First-principles data

## Rh2PdSb (space group #139), rhodium-site nickel (Ni_{Rh}), substitution level 1/16
PBEsol results
D(E) averaged from about 0.4 eV below to about 0.4 eV above E_F: 0.914 states/eV per atom

## TiAg2F8 (space group #164)
mBEEF results
mean atomic volume: 14 Å³ per atom

## La2Pt8NiPd (space group #187)
HSE06 results
mean atomic volume: 18 Å³ per atom

## Ni5In3Sn2 (010) surface (space group #63), thickness t = 12.7 Å
HSE06 results
calculated band gap: 0.0 eV

## Sr2Pt4AlSi3 (space group #115), neutral platinum-site vacancy (V_{Pt}) (site 1 of 3), simulation box of 30 atoms
HSE06 results
D(E) averaged from about 0.4 eV below to about 0.4 eV above E_F: 0.410 states/eV per atom

## β-CsBiS2 (001) surface, thickness t = 7.2 Å
HSE12s results
calculated lowest direct bandgap: 2.661 eV
lab value: bulk CsBiS2 (β, CsSbS2 type, P21/c): band gap = 1.43 eV

## InGa5P3As3 (space group #156), neutral gallium-site vacancy (V_{Ga}) (site 5 of 5), relative to the pure elements, supercell of 36 atoms
LDA results
remark: doubtful: it includes the strain energy of another functional's geometry
defect formation enthalpy ΔH_f: 3.4 eV

## Y2Ir4GaGe3 (space group #115), neutral gallium-on-yttrium antisite (Ga_{Y}), relative to the pure elements, supercell of 30 atoms
HSE06 results
remark: doubtful: it includes the strain energy of another functional's geometry
defect formation enthalpy ΔH_f: 3.6 eV

## HfZrS4, neutral hafnium-site vacancy (V_{Hf}) in a sheet, simulation box of 24 atoms
HSE06 results
calculated largest gap near E_F: 2.057 eV
calculated energy separation between the highest filled and lowest empty states: 2.057 eV

## SrNi5P2 (space group Immm)
PBEsol results
calculated band gap: 0.0 eV

## VCr2Mn (100) surface (space group #139), thickness t = 6.0 Å
r²SCAN results
remark: doubtful
calculated band gap: 0.0 eV

## SrCaCo4Ga4 (space group #22)
r²SCAN results
enthalpy of formation: -0.2 eV/atom

## BeZn2STe2 (space group #186)
HSE06 results
calculated lowest direct bandgap: 1.460 eV
hole eff. mass (directional harmonic avg.): 0.319 mₑ

## RbK2Bi (space group #187)
PBEsol results
lowest zone-center optical phonon frequency (negative if imaginary): 26.97 cm⁻¹

## Cs4RhO4 (space group #87)
optPBE-vdW results
remark: not the ground state
largest local magnetic moment (spin contribution): 1.558 μB

## NiPdSn8 (space group #21)
r²SCAN results
ρ_calc: 7.881 g cm⁻³
mean NN distance: 2.721 Å
lattice parameter a: 6.374 Å
b-axis length: 11.57 Å
lattice constant c: 6.370 Å
average distance from Pd to its 8 nearest neighbors: 2.809 Å

## Cd3MgZn2Se5Te (space group Cm)
r²SCAN results
mean atomic volume: 27 Å³ per atom

## Ti5V3C4 (space group Cm), neutral C vacancy (site 1 of 4), 36-atom cell, from the pure elements
MACE-MPA-0 (machine-learned potential) results
defect formation enthalpy ΔH_f: 2.4 eV

## CaCoS2O8 (space group #12), neutral hydrogen interstitial (H_{i}), simulation box of 36 atoms
r2SCAN0 results
remark: doubtful
calculated largest gap near E_F: 3.155 eV

## ramsdellite TiO2 (space group Pnma)
r²SCAN results
lattice parameter a: 9.439 Å
b-axis length: 2.967 Å
lattice constant c: 4.879 Å
ρ_calc: 3.882 g cm⁻³
mean NN distance: 1.893 Å
average distance from Ti to its 6 nearest neighbors: 1.970 Å
lab value: a = 9.459, b = 2.958, c = 4.902 Å (diffraction, on the paper's own axes), density = 3.87 g/cm³ (TiO2-R (ramsdellite))

## Mn4ZnGaC2 (space group P-6m2), neutral C vacancy, 32-atom cell, from the pure elements
HSE06 results
remark: doubtful: it includes the strain energy of another functional's geometry
defect formation enthalpy ΔH_f: -0.5 eV

## Mg2PdBi (space group #123), magnesium-site zinc (Zn_{Mg}), substitution level 1/16
r²SCAN results
substitution energy: 0.5 eV

## Ti5Mn4Fe (101) surface (space group #123), thickness t = 11.5 Å
r²SCAN results
remark: doubtful
net magnetic moment μ: 0.6 μB/atom

## BaCdP2O7 (barium cadmium pyrophosphate) (space group #2), oxygen-site sulfur (S_{O}) (site 2 of 7), substitution level 1/28
HSE06 results
calculated largest gap near E_F: 5.098 eV
calculated energy separation between the highest filled and lowest empty states: 5.098 eV